First-principles data

Q: What does r²SCAN+rVV10 give for Cd2 In1 Pt1 (space group P6_3/mmc)?
A: The elastic shear modulus is 34 GPa and the Young's modulus E is 92 GPa.

Task: estimate the r2SCAN meta-GGA result for O32 Ra1 Sr23 Zr4 (space group Cmmm).
Answer: mass density 4.89 g/cc, energy above the lowest-energy combination of other phases 37 meV atom⁻¹ and atomisation energy per atom 5.75 eV atom⁻¹

Task: estimate the B3LYP result for C12 Cd11 N24 V1 (space group C2/m).
Answer: mass density 4.51 g/cc and energy above the lowest-energy combination of other phases 89 meV atom⁻¹

Task: estimate the r2SCAN meta-GGA result for Ni1 Si1 U1 (space group Pnma).
Answer: site magnetic moment (max.) 1.39 μB, magnetisation μ0M 0.00 T, Fermi-level spin polarization magnitude 0.00 % and magnetic energy difference ΔE = E_other − EFM (lowest-energy other order) -16 meV per magnetic atom

Task: estimate the r2SCAN meta-GGA result for K1 Mg1 Sb1 (space group P4/nmm).
Answer: elastic shear modulus 16 GPa and Young's modulus E 40 GPa

Q: What does the study of doping limits (r²SCAN, against HSE06's band edges) give for otavite (cadmium carbonate) (space group R-3c)?
A: The n-type doping limit below the CBM is 0.51 eV and the p-type doping limit above the VBM is 0.38 eV.

Q: What does r2SCAN meta-GGA give for ScAl2Ge (space group I4/mmm)?
A: The r2SCAN full-QHA average linear CTE at room temperature is 15.6 ×10⁻⁶ K⁻¹ and the proportion of the positive part of the thermal expansion coefficient α at room temperature cancelled by phonons with Grüneisen parameter γ < 0, from the r2SCAN functional is 0.00 %.

When Sc2O3 (Ia-3) is measured, the volume is 11.96 Å³/atom (diffraction).
Q: What does PBE0 give for cubic scandium oxide (space group Ia-3)?
A: The volume is 11.8 Å^3/atom.

Q: What does r2SCAN meta-GGA give for La4 Ni3 Ru1 (space group Pmm2)?
A: The elastic shear modulus is 9 GPa and the Young's modulus E is 26 GPa.

Q: What does r2SCAN meta-GGA give for Ir2 Nb2 Pr1(0 0 1) surface (space group I4/mmm)?
A: The vacuum work function is 2.98 eV.

Q: What does r2SCAN meta-GGA give for Ir1 O5 V1 (space group C2/c)?
A: The site magnetic moment (max.) is 0.29 μB, the magnetisation μ0M is 0.00 T, the Fermi-level spin polarization magnitude is 0.00 % and the magnetic energy difference ΔE = E_other − EFM (lowest-energy other order) is -4 meV per magnetic atom.

Q: What does r2SCAN meta-GGA give for As4 Ge1 Rb2 Zn3 (space group C222)?
A: The B0 is 32 GPa.

Q: What does r2SCAN meta-GGA give for the (10-12) surface of W2Mn3Si (space group P63/mmc)?
A: The surface energy per unit area is 2.83 J/m2.

Q: What does r²SCAN+rVV10 give for calcite-type aluminum orthoborate?
A: The elastic shear modulus is 156 GPa and the Young's modulus E is 381 GPa.

Task: estimate the r²SCAN+U result for F2 Mn3 O4 Si1 (space group Pnma).
Answer: total magnetic moment per atom 0.00 μB per atom

Q: What does HSE06, on the structure from r²SCAN give for gadolinium tantalate (space group I4_1/a)?
A: The high-frequency relative permittivity is 4.08.

Task: estimate the r2SCAN meta-GGA result for F64 H16 Na15 Pt8 Tl1 (space group C2).
Answer: mass density 4.55 g/cc, energy above the lowest-energy combination of other phases 6 meV atom⁻¹ and atomisation energy per atom 3.60 eV atom⁻¹

Task: estimate the r2SCAN meta-GGA result for Fe3 Ga1 Ni6(1 0 1) surface (space group P2_1/m).
Answer: surface energy per unit area 2.31 J/m2

Q: What does HSE06 hybrid DFT give for Ni16 O32 Sc1 Ti7 (space group P-43m)?
A: The formation energy is -2.20 eV atom⁻¹.

Measurements on Ga0.5Al1.5O3 (alloy, R-3c) find a band gap of 7.88 eV (film, XPS energy-loss onset).
Task: estimate the GW (G0W0@r²SCAN) result for ordered Ga0.5Al1.5O3 (space group P-1) (start: r²SCAN).
Answer: calculated band gap 7.05 eV

Q: What does HSEsol give for F1 Nb1 O4 Zr1 (space group Cc)?
A: The volume is 12.4 Å^3/atom.

Task: estimate the r²SCAN+rVV10 result for In3 Te1 (space group Imma).
Answer: elastic shear modulus 9 GPa and Young's modulus E 24 GPa

Q: What does the study of a defect (r²SCAN, against HSE06's band edges) give for Hg incorporated on the B sublattice (HgB) in chalcopyrite CuBSe2?
A: The defect formation energy at mid-gap under the most favorable growth conditions is 0.81 eV.

Task: estimate the r2SCAN meta-GGA result for Ag2 Mg1 Si1 Te4 (space group I-4).
Answer: elastic shear modulus 14 GPa and Young's modulus E 38 GPa